Calculated properties

Hg8SeSTe6 (Amm2, #38); PET-OMat-S (machine-learned potential); formation energy -0.15 eV/atom
ordered PdGe0.5Si0.5 (Cm, #8); DFT-LDA; formation energy -0.57 eV/atom
V2MnFe (P4/mmm, #123); GGA-PBEsol (remark: doubtful: it includes the strain energy of another functional's geometry); formation energy -0.23 eV/atom
PdNb2Se6, sheet; GGA-PBEsol; formation energy -0.68 eV/atom
Rb2Ca2Cl5Br (Cmmm, #65); PET-OMat-S (machine-learned potential); formation energy -2.35 eV/atom
NaNbO2 (P6_3/mmc, #194); GGA-PBE; formation energy -2.23 eV/atom
PTeAsSe2 (Cm, #8), two-dimensional structure, layer number N = 1; PBE+D3(BJ); formation energy 0.09 eV/atom
Bi3SbTe6 (Cm); rVV10 (remark: doubtful: it includes the strain energy of another functional's geometry); formation energy -0.17 eV/atom
HfWO4 (Cmmm, #65); r²SCAN (remark: doubtful: it includes the strain energy of another functional's geometry); formation energy -2.67 eV/atom
rocksalt silver chloride; GGA-PBE; formation energy -0.46 eV/atom; vs measured: formation enthalpy -127 kJ/mol (298 K)
ordered AlP0.5Sb0.5 (Pmm2, #25); PET-OMat-S (machine-learned potential); formation energy -0.33 eV/atom
ordered Sn0.5Si0.5C (Imm2, #44); GGA-PBEsol (remark: doubtful: it includes the strain energy of another functional's geometry); formation energy 0.74 eV/atom
Hf4Zr3IrSi8 (Pm, #6); GGA-PBEsol; formation energy -0.83 eV/atom
PdPtCd4MgZn (Fmm2, #42); r²SCAN (remark: doubtful: it includes the strain energy of another functional's geometry); formation energy -0.25 eV/atom
Pb6SeS2Te3 (Cm); GGA-PBEsol; formation energy -0.44 eV/atom
PbSi2Ge3 (Cm, #8); r²SCAN (remark: doubtful: it includes the strain energy of another functional's geometry); formation energy 0.19 eV/atom
InGaAl10N6P6 (P1, #1); PBE+D3 (remark: doubtful: it includes the strain energy of another functional's geometry); formation energy -0.61 eV/atom
AlInO3 (R3c, #161); GGA-PBEsol; formation energy -2.36 eV/atom
TiAsI (P3m1, #156), two-dimensional structure, layer number N = 1; r²SCAN (remark: doubtful: it includes the strain energy of another functional's geometry); formation energy -0.73 eV/atom
K2PtSi2 (P-3m1, #164); GGA-PBE; formation energy -0.03 eV/atom
BaPt2S3 (P41212); PET-OMat-S (machine-learned potential); formation energy -0.99 eV/atom
HfTaSe4 (P2/m, #10); SevenNet-l3i5 (machine-learned potential) (remark: doubtful: it includes the strain energy of another functional's geometry); formation energy -1.03 eV/atom
Mg2Sc2InGaC4 (I-42m, #121); PET-OMat-S (machine-learned potential); formation energy 0.46 eV/atom
NaLuO2 (I4_1/amd, #141); MACE-MPA-0+D3(BJ) (machine-learned potential); formation energy -3.12 eV/atom
TaTi2Se6 (C2/m); r2SCAN+rVV10; formation energy -1.18 eV/atom
GeBi2Te4 (R-3m, #166), two-dimensional structure, layer number N = 1; PET-OMAD-S (machine-learned potential) (remark: doubtful: it includes the strain energy of another functional's geometry); formation energy -0.17 eV/atom
Al2NP (P3m1); BLYP; formation energy -0.94 eV/atom
TiNbO4 (I-4m2, #119); GGA-PBEsol; formation energy -2.88 eV/atom
MnP-type platinum monogermanide; SCAN (remark: doubtful: it includes the strain energy of another functional's geometry); formation energy -0.63 eV/atom; vs measured: formation enthalpy -91 kJ/mol (by direct synthesis calorimetry)
TaNb2N3 (R32); r²SCAN; formation energy -1.34 eV/atom
layered LiCoO2 (R-3m); LAK (remark: doubtful: it includes the strain energy of another functional's geometry); formation energy -1.85 eV/atom; vs measured: formation enthalpy -678.1 kJ/mol (powder, 298 K, high-temperature oxide melt drop solution calorimetry)
AgAuAs2O6 (C2/c, #15); GGA-PBE; formation energy -0.76 eV/atom